Simulation summary

compound, symmetry, system, measured, theory, result
Tb32CdPo31, No. 221, -, -, r2SCAN+rVV10, density 9.69 g/cm³; energy above competing phases 56 meV/atom; states at Fermi level 0.59 per eV per atom
Ga2Ti2O7, P21/c, -, -, r²SCAN, theoretical band gap 3.8 eV
HfZrIr (100) surface, No. 69, -, -, r²SCAN, work function 3.4 eV
Fe11Ir5, No. 123, -, -, r²SCAN, net moment 2.4 μB/atom
Mg4ZnSe5, No. 160, -, -, r2SCAN+rVV10, net moment 0.0 μB/atom
CaBi6V4O20 (010) surface, No. 2, "on: anion, u: V 3", -, r2SCAN+U with 3 eV on V, adsorption energy of H on an anion -0.69 eV
InSbSe3, No. 62, Cr-on-In substitution, -, the study of a defect in HSE06 (in r2SCAN's lattice), "defect's donor level by HSE06, below the conduction-band bottom 1.64 eV; defect's deepest level by HSE06, from the nearer band edge 0.08 eV"
YPd5P, P4/mmm, -, -, r²SCAN, theoretical band gap 0.0 eV
GdO(NO2), No. 39, (100) surface plane, -, "HSE06, as a correction to r2SCAN+rVV10", ionisation energy by HSE06 7.91 eV; electron affinity by HSE06 at the most stable face 3.86 eV
BaMnPF, P4/nmm, -, "volume 20.75 Å³/atom (293 K, diffraction)", r2SCAN+rVV10, volume 20 Å³/atom
Ca4Bi2O9, No. 165, -, -, HSE, theoretical band gap 3.3 eV
Li3Nb4VO12, No. 1, -, -, r²SCAN, bulk modulus 135 GPa
Er2GeS, No. 141, -, -, r²SCAN, density 8.10 g/cm³; energy above competing phases -26 meV/atom; states at Fermi level 0.14 per eV per atom
TaCuGa, No. 63, -, -, r²SCAN, shear modulus 111 GPa; Young's modulus 280 GPa
Cu3Ir3S8, No. 166, "neutral missing S atom, sulfur-rich environment", -, r²SCAN, defect formation energy 1.8 eV
Ag16Hg7PdGe8S32, No. 1, -, -, r²SCAN, largest atomic moment 0.79 μB; magnetisation 0.00 T; lead of parallel spins over the best other order -2 meV per magnetic atom